First-principles data

rutile MgF₂, uniaxial strain ∥ [100]: -3% / WC (remark: without LO-TO splitting) / highest phonon wavenumber at q = 0 (without LO–TO splitting) 502 1/cm; vs experimental value: unstrained MgF2 (P42/mnm): highest zone-centre phonon = 515 cm⁻¹ (polarized Raman scattering at room temperature)
monoclinic Zr₄PtZn (C2/m) / SCAN / density of states within about 0.2 eV of the Fermi energy 0.658 states/eV per atom
trigonal ordered In₀.₅Ga₀.₅Se (P3̄m1) / PBE+D3(BJ) / bulk elastic modulus 28 GPa
rock-salt EuO, uniaxial strain ∥ [111]: -0.5% / LAK / magnetic moment 3.50 μB per atom; vs experimental value: unstrained EuO (rock salt, Fm-3m): saturation moment per atom = 3.5 μB (low-temperature limit)
PtNi3SiGe3 (Pm) / DFT-PBEsol / ΔHf -0.45 eV atom⁻¹
orthorhombic VNBr (Cmmm) / PET-OMat-S (machine-learned potential) (remark: without LO-TO splitting) / highest phonon wavenumber at q = 0 (without LO–TO splitting) 706 1/cm
W4Nb (R-3m) / DFT-PBEsol / density of states within about 0.2 eV of the Fermi energy 0.391 states/eV per atom / intraband plasma frequency ωp (isotropic average) 7.218 eV / ωp (basal plane) 7.163 eV / Drude plasma energy ħω_p along the c axis 7.327 eV / product of resistivity and electron mean free path, averaged over directions 8.935 10⁻¹⁶ Ω m² / in-plane ρ0 × λ (⊥ c) 9.232 10⁻¹⁶ Ω m²
MgLiSn (F-43m) / DFT-PBE / bulk elastic modulus 34 GPa
rock-salt MgS (Fm-3m), +0.75% biaxial strain in the (111) plane / DFT-PBE / calculated minimum direct energy gap 3.675 eV
monoclinic GeSi₃C₃Sn (Cm), biaxial ε∥ = +0.5%, (100) plane / DFT-PBE / density of states within about 0.2 eV of the Fermi energy 0.128 states/eV per atom / ΔE vs. the undeformed cell 0.656 meV/atom / average in-plane normal stress (+ tensile, − compressive) 1.626 GPa
AlCoNi (P3m1), on the lattice of FeCoNi / revTPSS / density of states within about 0.2 eV of the Fermi energy 1.037 states/eV per atom / average band velocity magnitude at EF 2.717 10⁵ m/s / spin polarisation in the vicinity of the Fermi level -58.06 % / maximum local spin moment 1.256 μ_B
trigonal Cu₂MgHfO₄ (P3̄m1) / DFT-PBEsol / lattice parameter a 3.264 Å / c 11.04 Å / D_calc 6.418 g/cc / mean nearest-neighbour distance 1.863 Å